Simulation summary

HSE06 hybrid DFT run on MnPt2Se6 (space group C2/m), sheet, 2 layers finished: calculated E_gap = 0.50 eV
HSE06 hybrid DFT run on V2AuS4 (space group Imm2), (110) surface, 12.3 Å film finished: calculated E_gap = 0.59 eV
HSE06 hybrid DFT run on monoclinic CsSnCl3 (space group P21/c) finished: calculated E_gap = 3.28 eV [measured: optical gap = 3.33 eV (at room temperature, by UV-visible absorption spectroscopy, on a powder)]
HSE06 hybrid DFT run on HfU3N4 (space group Pm-3m) finished: calculated E_gap = 0.00 eV
HSE03 run on TiTaNbRu3(110) surface (space group P4mm), slab thickness = 4.3 Å finished: calculated E_gap = 0.00 eV
HSE06 hybrid DFT run on Zr5Mo(110) surface (space group P4/mmm), slab thickness = 9.3 Å finished: calculated E_gap = 0.00 eV
DFT-LDA run on Pb2FeBiO6(010) surface (space group C2/m), slab thickness = 8.5 Å (remark: not the ground state; doubtful: the gap is so narrow that the bands may be crossed or inverted) finished: calculated E_gap = 0.08 eV
DFT (PBEsol) run on ScHfCuGa(110) surface (space group F-43m), slab thickness = 6.9 Å finished: calculated E_gap = 0.00 eV
DFT (PBEsol) run on CsCdInP2(100) surface (space group C2/m), slab thickness = 6.8 Å finished: calculated E_gap = 0.95 eV
HSE06 hybrid DFT run on La3YBi4 (space group Cmmm) finished: calculated E_gap = 0.00 eV
HISS run on Rb4NiO4 (space group C2/m), (010) surface, 12.7 Å film finished: calculated E_gap = 1.20 eV
TM run on CaY2Au3 (space group P4/mmm) finished: calculated E_gap = 0.00 eV
r2SCAN meta-GGA run on In3GaTe2Se2, sheet finished: calculated E_gap = 1.50 eV
WC run on CsVCl6 (space group C2/m) finished: calculated E_gap = 0.90 eV
HSE06 hybrid DFT run on SnAsTe3 (space group R3m), sheet, 2 layers finished: calculated E_gap = 0.00 eV
HSE06 hybrid DFT run on AgCu2Al (space group Pmmn), (100) surface, 6.4 Å film finished: calculated E_gap = 0.00 eV